DFT results

crystal & symmetry & case & method & computed band gap [eV] & measured \\
\hline
Au5Ag4Sb & P3m1 & at 16 GPa & optB88-vdW & 0.0 & - \\
zirconium silicate & #47 & - & DFT-PBEsol & 1.4 & ZrSiO4 (amorphous): band gap = 6.0 eV \\
ZrCo2Sb2 & #164 & pressure: 3 GPa & DFT-r2SCAN & 0.0 & - \\
Cu2ZnO4 & #88 & - & DFT-HSE06 & 1.9 & - \\
ordered WS1.5Te0.5 & - & two-dimensional (2D) nanosheet & DFT-r2SCAN & 1.6 & - \\
MgSn2P2 & #166 & - & DFT-HSE06 & 0.0 & - \\
Ga2InPAs2 & #156 & - & DFT-HSE06 & 1.0 & - \\
NpSn3 & #221 & (001) biaxial strain, ε = +1.5% & DFT-HSE06 & 0.0 & unstrained NpSn3 (Pm-3m): band gap = 0 eV (a metal, no gap) \\
TiCo2Al & #123 & constrained to the MnCo2Al lattice & PBEsol+DMFT & 0.0 & - \\
C8H7ClO2Ru & #2 & +3% biaxial strain parallel to (001), zero out-of-plane strain & B1WC & 4.0 & - \\
LaLiCdAs2 & P3m1 & +1.5% biaxial strain in the (0001) plane & DFT-HSE06 & 1.4 & - \\
defect chalcopyrite cadmium aluminum selenide & #82 & - & DFT (LDA) & 2.0 & band gap = 2.95 eV (single crystal, 295 K, transmittance and reflectance) \\